Computed values

Task: estimate the PBEsol result for PbFCl-type CaClF (biaxial ε∥ = +2.4%, (001) plane) (remark: without LO-TO splitting).
Answer: highest optical phonon frequency at Γ 327 cm^-1

Task: estimate the WC result for LaRu2GeSi (space group I4mm) (remark: doubtful: it includes the strain energy of another functional's geometry).
Answer: E_form -0.79 eV per atom

Task: estimate the r²SCAN result for Al3Ir2RuSc3 (space group No. 189) (ε_[0001] = -1.2%, uniaxial).
Answer: lattice constant a 7.357 Å, c 3.193 Å, mass per unit volume 7.780 g/cc, average distance from each atom to its closest neighbor 2.664 Å, minimum distance from Sc to its nearest neighbors 2.775 Å and maximum distance from Sc to its first-shell neighbors 3.193 Å

Q: What does HSE06 give for InNi3S2Sn (space group No. 166) (biaxial ε∥ = -1.5%, (0001) plane)?
A: The volume per atom is 15.7 Å3/atom.

Task: estimate the r²SCAN result for y-O7Si2Y2.
Answer: volume per atom 12.9 Å3/atom
Experiment gives it a volume of 12.79 Å³/atom (diffraction).

Task: estimate the OFR2 result for Co2NiRu (space group No. 8).
Answer: magnetic moment 0.88 μB per atom

Q: What does MS0 give for BaSrNi2Sn2 (space group Cm)?
A: The calculated VBM–CBM gap is 0.00 eV.

Q: What does PBEsol+D3(BJ) give for AuIn2 (space group No. 62)?
A: The DOS within ~0.4 eV of EF is 0.397 states/eV per atom.

Task: estimate the LDA result for Ba4O6Sb (space group No. 167).
Answer: calculated VBM–CBM gap 0.00 eV

Task: estimate the PBEsol result for Ag2Cu2Al (space group Imm2) (-1% uniaxial strain along [100]).
Answer: volume per atom 14.2 Å3/atom

Q: What does HSE06 give for C4NbSiTa2 (space group No. 156)?
A: The volume per atom is 13.0 Å3/atom.

Q: What does non-SCC DFTB+LJ (tight binding) give for monoclinic benzene (C6H6) (pressure: 2 GPa) (remark: doubtful)?
A: The directionally averaged hole effective mass (harmonic mean) is 8.510 m₀.